First-principles data

PdFeNb6 in Pm-3
functional: PET-OMat-S (machine-learned potential)
E_f: -0.07 eV atom⁻¹

AgScF4 in P4/mmm
functional: DFT-HSE06
E_f: -3.08 eV atom⁻¹

rutile MgF2 in P42/mnm, -2% biaxial strain in the (001) plane
functional: CHGNet 0.3.0 (machine-learned potential)
atomic volume: 11.0 Å³ per atom
experiment: unstrained MgF2 (P42/mnm): volume = 10.88 Å³/atom (diffraction)

Rb2CsNbO4 in I-42m
functional: SevenNet-0+D3(BJ) (machine-learned potential)
E_f: -2.18 eV atom⁻¹

Al4Pt3 in R-3m
functional: vdW-DF-C09
remark: doubtful: it includes the strain energy of another functional's geometry
E_f: -0.91 eV atom⁻¹

AuRhBa4 in C2/m
functional: MACE-MPA-0 (machine-learned potential)
lowest zone-center optical phonon frequency (negative if imaginary): 35.25 1/cm

Cd6S2SeTe3 in Cm, -1% (001) biaxial strain
functional: DFT-PBEsol
atomic volume: 29.6 Å³ per atom

Sn2TiSSe5 in P3m1
functional: DFT (LDA)
second-order elastic constant C44: 9.52 GPa
VRH Poisson's ratio: 0.263